Calculated properties

* hexagonal MoSe2 (P-6m2): r2SCAN+rVV10 electron DOS mass m_de 2.5 m0, N_C (300 K) 1e+20 cm^-3, energy of the next conduction band above the lowest one 0.66 eV, hole eff. mass 1.2 m0, m*_DOS,h 1.3 m0, effective density of states in the valence band at room temperature 3.7e+19 cm^-3 [experiment: MoSe2 (P63/mmc): hole mass 0.6 m_e (monolayer, 80 K, micro-ARPES)]
* orthorhombic TlVO2(TeO3) (Pna21): r²SCAN electron DOS mass m_de 17 m0, N_C (300 K) 1.7e+21 cm^-3, energy of the next conduction band above the lowest one 0.00 eV, hole eff. mass 4.2 m0, m*_DOS,h 5.7 m0, effective density of states in the valence band at room temperature 3.4e+20 cm^-3
* trigonal Zr2N2Se (P-3m1): r²SCAN electron DOS mass m_de 0.71 m0, N_C (300 K) 1.5e+19 cm^-3, energy of the next conduction band above the lowest one 1.72 eV, hole eff. mass 0.54 m0, m*_DOS,h 0.53 m0, effective density of states in the valence band at room temperature 9.7e+18 cm^-3
* orthorhombic MgTeO3 (Pnma): r²SCAN electron DOS mass m_de 3.4 m0, N_C (300 K) 1.6e+20 cm^-3, energy of the next conduction band above the lowest one 0.00 eV, hole eff. mass 3.4 m0, m*_DOS,h 6.4 m0, effective density of states in the valence band at room temperature 4.1e+20 cm^-3